Computed values

Experiment gives SiO2 (P42/mnm) an optical gap of 8.75 eV (single crystal, 290 K, optical absorption threshold) and a density of 4.3 g/cm³ (stishovite). According to B3LYP, stishovite (SiO<sub>2</sub>) has a calculated smallest direct band-gap energy E<sub>g</sub>,dir of 7.80 eV and a calculated density of 4.21 g/cm³.
At the HSE06 level, Rb<sub>2</sub>AgBiF<sub>6</sub> (space group Fm-3m, no. 225) shows a calculated smallest direct band-gap energy E<sub>g</sub>,dir of 4.89 eV.
At the HSE06 level, BiCoC<sub>3</sub>O<sub>3</sub> (space group I4<sub>1</sub>/amd, no. 141) shows a calculated smallest direct band-gap energy E<sub>g</sub>,dir of 2.33 eV.
At the HSE06 level, epsilon-VO(PO<sub>4</sub>) (space group Cc, no. 9) shows a calculated smallest direct band-gap energy E<sub>g</sub>,dir of 3.33 eV.